Calculated properties

crystal & symmetry & case & measured & method & remark & result \\
\hline
clinopyroxene magnesium metagermanate & - & - & a = 9.59, b = 8.923, c = 5.155 Å (high clinopyroxene, 40 K, X-ray powder diffraction, on the paper's own axes); MgGeO3 (ilmenite, R-3): density 4.97 g/cm³ & r²SCAN & - & a-axis lattice constant 9.603 Å; length of lattice vector b 8.931 Å; lattice constant c 5.163 Å; crystallographic density D$_{x}$ 4.427 g/cm^3; average nearest-neighbor distance ⟨d$_{NN}$⟩ 1.798 Å; conventional-cell β 100.8 deg \\
Ba$_{2}$AgAuO$_{4}$ & C2/m, monoclinic & strained +1.12% in shear between [100] and [001] & - & HSE06 & - & lowest q = 0 optical phonon frequency ν$_{opt}$ (minus sign if imaginary) 44.93 cm^-1 \\
triclinic Rb₃KI₄Br₂Cl₂ & P1 & - & - & HSE06 & - & E$_{form}$ -1.37 eV atom⁻¹ \\
K$_{2}$NiBr$_{5}$ & I4mm, tetragonal & - & - & MS1 & - & calculated bandgap 0.71 eV \\
Mg2Sc2MoWO8 & C2/m & at 10 GPa & - & HSE06 & not the ground state & total magnetic moment per atom 0.00 μB/atom \\
Cd3ZnSeTe3 & Cm & - & - & GGA-PBEsol & - & calculated min. direct gap 0.400 eV \\
chalcopyrite CuAlS2 & I-42d & +3% uniaxial strain along [001], other dimensions held & unstrained CuAlS2 (I-42d): band gap 3.5 eV (optical absorption and thermoreflectance) & GGA-PBEsol & - & calculated bandgap 1.57 eV \\
InB$_{3}$Sb$_{4}$ & Cm, monoclinic & - & - & LDA & doubtful: it includes the strain energy of another functional's geometry & E$_{form}$ 0.47 eV atom⁻¹ \\